DFT results

evGW@r²SCAN run on PbH4 (lead hydride) in C2/c, at 2 GPa finished: calculated E_g^dir = 6.512 eV
HSEsol run on Ti-Ni-Ga compound TiNi2Ga in P4/mmm finished: frequency of the lowest Γ-point optical mode (negative values denote imaginary frequencies) = 145.2 cm⁻¹
HSE06 run on Ti-Ir compound Ti3Ir in P4/mmm finished: near-Fermi-level density of states (DOS, window half-width ≈ 0.2 eV) = 1.058 states/eV per atom, average v_F = 3.669 10⁵ m/s, Voigt–Reuss–Hill shear modulus = 77.41 GPa, Young's modulus (Voigt–Reuss–Hill average) = 203.5 GPa, relative total energy (Pm-3n phase taken as zero) = 57.45 meV per atom, Poisson's ratio from the Hill-averaged bulk and shear moduli = 0.314
r2SCAN run on AgIn2AsS2 in I-4m2 finished: enthalpy of formation = -0.49 eV/atom
PBEsol run on Pd-Co-Pt-Ni compound Pd3CoPtNi5 in Pm, +3% biaxial strain in the (001) plane finished: near-Fermi-level density of states (DOS, window half-width ≈ 0.2 eV) = 1.485 states/eV per atom, DOS spin polarization near E_F = -69.20 %, highest spin moment of any atom = 1.916 Bohr magnetons, mean in-plane stress σ_∥ (positive = tensile) = 8.813 GPa
PBEsol+DMFT run on SrCaNi4F12 in C2/m, +2% biaxial strain in the (001) plane, other dimensions held finished: largest persistent d-electron local moment in the paramagnet = 1.937 Bohr magnetons, maximum equal-time d-shell moment = 1.953 Bohr magnetons
r2SCAN run on LiAg2SbSe4 in P-42m finished: enthalpy of formation = -0.28 eV/atom
r²SCAN+rVV10 run on Sn5Se6 (tin selenide) in R-3m finished: enthalpy of formation = -0.42 eV/atom
mBEEF run on tetragonal MoB, -1.5% uniaxial strain along [001] finished: average volume per atom = 10.1 Å3/atom; vs expt.: unstrained MoB (I41/amd): volume = 10.23 Å³/atom (diffraction)
LDA run on PbS2O8 in C2/m (remark: doubtful: it relaxed to a cell whose proportions differ from the given one's by over 8%) finished: m_e* = 1.27 mₑ
LAK run on TaVSi6C8 in Pm, -1.5% uniaxial strain along [100] finished: net spin moment = 0.09 Bohr magnetons per atom
PBEsol run on Fe4Ga5Si3 (iron gallium silicide) in C2 (remark: doubtful: the average over energy may be far from the value at the Fermi level itself, and can even change the other way) finished: near-Fermi-level density of states (DOS, window half-width ≈ 0.4 eV) = 0.588 states/eV per atom
PBEsol run on Rh4Co2In2BC in I4/mmm finished: net spin moment = 0.09 Bohr magnetons per atom
PET-OMat-S (machine-learned potential) run on Ca3FeN3 (calcium iron nitride) in Cmcm finished: Voigt–Reuss–Hill shear modulus = 46.56 GPa, Young's modulus (Voigt–Reuss–Hill average) = 117.6 GPa, Poisson's ratio from the Hill-averaged bulk and shear moduli = 0.263, longitudinal sound velocity v_l (polycrystalline) = 6.561 km s⁻¹, polycrystalline transverse sound velocity = 3.722 km s⁻¹, Θ_D (elastic) = 495.3 K
PBEsol run on B2 HfRu, +1.5% uniaxial strain along [111] (remark: without LO-TO splitting) finished: top zone-centre optical mode = 173 cm⁻¹
PBEsol run on Rh-Ni compound RhNi4 in I4/mmm, +2% biaxial strain in the (001) plane finished: out-of-plane strain normal to (001) = -2.638 %
PBEsol run on Cr-Rh compound CrRh3 in Pm-3m, -1% biaxial strain in the (001) plane finished: density = 11.60 g/cc, nearest-neighbor distance averaged over all atoms = 2.617 Å, shortest Rh nearest-neighbour distance = 2.617 Å, longest center-to-vertex distance in the Rh coordination polyhedron = 2.642 Å, out-of-plane strain normal to (001) = 0.852 %
SevenNet-0 (machine-learned potential) run on PbCuAsS4 in I-4, I-4 order with 33% unlike pairs finished: average volume per atom = 24.1 Å3/atom
r²SCAN+D3(BJ) run on Cu2SO4 in P2/c finished: average Cu-site bond length (first coordination sphere) = 1.944 Å
LAK run on Bi2RuFeO6 in Cm finished: near-Fermi-level density of states (DOS, window half-width ≈ 0.2 eV) = 0.218 states/eV per atom, DOS spin polarization near E_F = -99.94 %, highest spin moment of any atom = 4.110 Bohr magnetons
SevenNet-0 (machine-learned potential) run on Cs3H2F in Cmcm finished: polycrystalline transverse sound velocity = 1.492 km s⁻¹, Θ_D (elastic) = 153.7 K
r2SCAN run on LaSiBi2 in P4/mmm finished: Voigt–Reuss–Hill shear modulus = 20.89 GPa, Young's modulus (Voigt–Reuss–Hill average) = 56.10 GPa, second-order elastic constant C11 = 85.73 GPa, second-order elastic constant C12 = 52.36 GPa, second-order elastic constant C13 = 50.52 GPa, second-order elastic constant C33 = 64.83 GPa
PBEsol run on Rb2CaMgSb2 in I4mm finished: average volume per atom = 36.4 Å3/atom
r2SCAN run on MgZn6Te7 (magnesium zinc telluride) in R3m, +2.25% biaxial strain in the (11-20) plane, other dimensions held finished: orientationally averaged effective hole mass (harmonic average) = 0.263 mₑ, E_strain = 9.659 meV per atom, mean in-plane stress σ_∥ (positive = tensile) = 2.409 GPa
r2SCAN run on Mn-Ir-Ni-Al compound MnIrNiAl in Pmmm (remark: doubtful: it relaxed to a cell whose proportions differ from the given one's by over 8%; without LO-TO splitting) finished: top zone-centre optical mode = 365 cm⁻¹
SCAN+rVV10 run on Nb-Os-Sn compound Nb2Os3Sn2 in R3m finished: calculated E_g^dir = 1.011 eV
TM run on Zr-Cu-Sn compound ZrCuSn in Pnma finished: near-Fermi-level density of states (DOS, window half-width ≈ 0.4 eV) = 0.455 states/eV per atom
PBEsol run on La-Gd-Ni-Ga compound LaGdNi4Ga2 in P-6m2, at 4 GPa finished: lattice constant a = 4.097 Å, length of lattice vector c = 8.922 Å, density = 8.584 g/cc, nearest-neighbor distance averaged over all atoms = 2.499 Å, shortest Gd nearest-neighbour distance = 2.673 Å, longest center-to-vertex distance in the Gd coordination polyhedron = 3.180 Å
PET-OMat-S (machine-learned potential) run on BaAg2P2 in I4/mmm finished: Voigt–Reuss–Hill shear modulus = 27.54 GPa, Young's modulus (Voigt–Reuss–Hill average) = 71.93 GPa, second-order elastic constant C11 = 103.0 GPa, second-order elastic constant C12 = 36.05 GPa, second-order elastic constant C13 = 43.55 GPa, second-order elastic constant C33 = 103.8 GPa
PBEsol run on Sc-Ru-Zn compound ScRuZn5 in P4/mmm finished: second-order elastic constant C33 = 116.8 GPa, second-order elastic constant C44 = 34.26 GPa, Poisson's ratio from the Hill-averaged bulk and shear moduli = 0.370, longitudinal sound velocity v_l (polycrystalline) = 4.393 km s⁻¹, polycrystalline transverse sound velocity = 1.992 km s⁻¹, Θ_D (elastic) = 263.8 K
PBEsol run on Co-Ni compound Co3Ni in P-6m2, +0.5% biaxial strain in the (0001) plane finished: net spin moment = 1.39 Bohr magnetons per atom
PBEsol+DMFT run on Ru3Co2Si5 (ruthenium cobalt silicide) in R-3m finished: calculated bandgap energy = 0.00 eV